First-principles data

Formula; Symmetry; System; Method; Remark; Result; experimental value
Zn₃STe₂(100) slab; I-4m2; d_slab = 6.3 Å; PBEsol; -; ionization potential 5.25 eV; -
rhombohedral MoS₂; -; 2D sheet, layer number N = 1; LDA; -; electron affinity χ 4.23 eV; MoS2 (P63/mmc): electron affinity = 4 eV
ThNi; -; (100) film, about 14 Å thick, with Zr for the outermost Th; r²SCAN; -; density of states within about 0.2 eV of the Fermi energy 0.933 states/eV per atom; -
ordered W₀.₅Mo₀.₅S₂; Pm; 2D sheet, 2-layer stack; LDA; doubtful; electron affinity χ 4.41 eV; -
gamma-CuI; -; -; PBEsol; doubtful; static dielectric constant κ 7.8; static permittivity = 6.5
KO₃Br; R3m; -; PBEsol; -; enthalpy of formation -0.74 eV/atom; formation enthalpy = -360 kJ/mol (at 298 K, from a table of recommended values)
RbBH4; -; (001) film, about 10 Å thick (on the ordered crystal's own axes), with Cl for the outermost H; optB88-vdW; -; electron affinity χ 2.41 eV; -
3R-MoSe₂; -; 2D sheet, 5-layer stack; PW91; doubtful; electron affinity χ 4.02 eV; -
RuNiSi2; Pmn21; -; HSE06; doubtful; theoretical smallest direct gap 0.494 eV; -
chalcopyrite AgInSe₂; -; neutral antisite selenium on the silver sublattice, calculated in a cell of 32 atoms; r2SCAN+rVV10; -; theoretical energy gap between occupied and unoccupied states 0.000 eV; -
Si₂CGe; Pm; neutral carbon vacancy (site 2 of 3), 24-atom host supercell, chemical potentials taken from the elemental phases; PBEsol; -; ΔEf 0.01 eV; -
Ta₂NbN₃; Amm2; -; PBEsol; -; "density of states within about 0.2 eV of the Fermi energy 0.055 states/eV per atom; GH 247.9 GPa; VRH Young's modulus 603.5 GPa; ν_VRH 0.217; longitudinal acoustic velocity (polycrystalline average) 7.292 km/s; transverse elastic wave velocity in the polycrystal 4.382 km/s"; -
YLuO3; P3m1; (11-20) surface, 5.5 Å film; r²SCAN; -; electron affinity χ 1.40 eV; -
Ba2Sn; Pnma; (010) surface, 5.5 Å film; PBEsol; -; electron affinity χ 2.08 eV; -
SiHfO4; P4/nbm; (100) surface, 5.0 Å film; PBEsol; -; ionization potential 7.48 eV; -
SnBiSbS₄; R3m; -; rVV10; -; "a-axis lattice constant 4.064 angstrom; c-axis length 38.08 angstrom; crystallographic density Dx 5.285 g cm⁻³; mean NN distance 2.805 angstrom; mean Sn–neighbor distance (6 nearest neighbors) 2.906 angstrom"; -
In₂GeSiO₇; Cm; substitutional mercury on the indium site, site fraction 1/8; PBE; -; "a-axis lattice constant 6.794 angstrom; lattice constant b 8.880 angstrom; c-axis length 4.888 angstrom; mean distance between the dopant and its 6 nearest neighbours 2.366 angstrom; volumetric strain based on volume per atom 1.125 %"; -
Li₃Ga₂AlO₆; C2/m; -; WC; -; average volume per atom 8.8 Å^3/atom; -
InScZnO₄(11-20) slab; R3m; d_slab = 8.5 Å; PBE; doubtful: it includes the strain energy of another functional's geometry; surface energy 1.15 J m-2; -
hexagonal FeGe; P6/mmm; (10-10) surface, 7.1 Å film; PBEsol; -; surface energy 1.63 J m-2; -
D022 TaAl₃(100) slab; -; d_slab = 11.5 Å; r²SCAN; -; density of states within about 0.2 eV of the Fermi energy 0.374 states/eV per atom; -
ordered PdSbTe₀.₇₅Se₀.₂₅; R3; -; PBEsol; -; enthalpy of formation -0.40 eV/atom; -
Sr₃Cd₂InAl₆Sb₃; P31m; -; PET-OMAD-S (machine-learned potential); doubtful: the cell and its end members may not have kept one structure; enthalpy of mixing ΔH_mix from the P3m1 end members SrInAl₂Sb and SrCdAl₂Sb 1.118 meV per atom; -
C15b Laves phase CaMgNi₄; -; neutral interstitial boron, calculated in a cell of 24 atoms; PBEsol; -; density of states within about 0.4 eV of the Fermi energy 0.804 states/eV per atom; -